Crystal	Symmetry	System	Method	Remark	Volume [Å³/atom]	experimental value
SnMg2Rb4Si	Amm2	-	HSE06	-	41.1	-
WMoO6	P4mm	-	vdW-DF	-	14.9	-
Cu21AuIr2	P2/m	-	HSE12	-	12.5	-
delafossite AlCuO2	R-3m	+2% uniaxial strain parallel to [0001]	rigid-ion Morse (force field)	-	10.0	unstrained AlCuO2 (R-3m): volume = 10.04 Å³/atom (diffraction)
C6H16B2Cl4N2	P-1	+1.5% biaxial strain in the (001) plane	HSE06+D3	-	10.2	-
MnFeCo3Ni3	P4mm	+2.4% biaxial strain in the (001) plane	MEAM (force field)	-	11.5	-
C6H14N4O4S2	P-1	at 0.5 GPa	r2SCAN+D4	-	9.6	C6H14N4O4S2 (P-1) at ambient pressure: volume = 10.85 Å³/atom (300 K, diffraction)
Cu2ScYTe4	P2/m	-	N12	-	25.9	-
GaIn4AsSb4	Imm2	(001) biaxial strain, ε = -0.8%	r²SCAN	-	32.3	-
Cs2BaIrO4	I-4m2	-	r²SCAN	not the ground state	20.8	-
Bi2UO6	P-3m1	-	SevenNet-0+D3(BJ) (machine-learned potential)	-	13.9	-
CsMnBr3	Pm-3m	-	HSE06	-	31.9	CsMnBr3 (P63/mmc): volume = 32.76 Å³/atom (diffraction)
MgCaSr2Cl8	Cmmm	(100) biaxial strain, ε = -1%	TM	-	28.2	-
BiNiPd6	P4/mmm	-2% uniaxial strain parallel to [001]	PET-OMat-S (machine-learned potential)	-	15.9	-
C10H12O8	P-1	at 6 GPa	PET-OMat-S+D3(BJ) (machine-learned potential)	doubtful: it relaxed to a cell whose proportions differ from the given one's by over 8%	7.8	C10H12O8 (P-1) at ambient pressure: volume = 9.75 Å³/atom (110 K, diffraction)
Ag5Al2	I4/mmm	at 7.5 GPa	optB88-vdW	-	15.8	-
Co4Cu3Ni	Immm	-	EAM (force field)	-	11.3	-
CuSrSeF	P4/nmm	(001) biaxial strain, ε = +1.5%	r²SCAN	-	18.4	unstrained CuSrSeF (P4/nmm): volume = 18.25 Å³/atom (diffraction)
Mn3P	I-4	-	PBEsol	-	10.5	volume = 12.13 Å³/atom (diffraction)
Pt2Sn2TaSe10	P-3m1	+0.8% uniaxial strain parallel to [1-100]	r2SCAN+D3(BJ)	-	23.5	-
Ta3Ti2W3	Immm	+1.6% uniaxial strain along [001]	HISS	-	16.9	-
Rb2SnH5F	I4mm	+2.25% uniaxial strain along [100]	HSE06	-	18.2	-
K5H4Cl	R-3m	-	r²SCAN	-	24.5	-
Mn2La2O5	Pbam	-	r²SCAN	-	12.8	-
PdB	I4_1/amd	-	PBEsol	-	10.2	-
Fr2CuCl5	P4/mmm	-	PBEsol	-	32.5	-
CoAl2Nb	I4/mmm	NM calculation	PBEsol	-	14.3	-
Sn4PtIrCaSr	Amm2	-	r²SCAN	-	23.6	-
Ni4CaSr3O8	Pm	-	PBEsol	doubtful	12.0	-
C38H40Cl6N6O2S2	P-1	at 0.5 GPa	rVV10	-	10.2	C38H40Cl6N6O2S2 (P-1) at ambient pressure: volume = 11.05 Å³/atom (173 K, diffraction)
InAl4P2As3	Imm2	-	vdW-DF	-	24.6	-
CaCdOS	P63mc	+0.5% uniaxial strain along [0001]	HSE06	-	19.8	-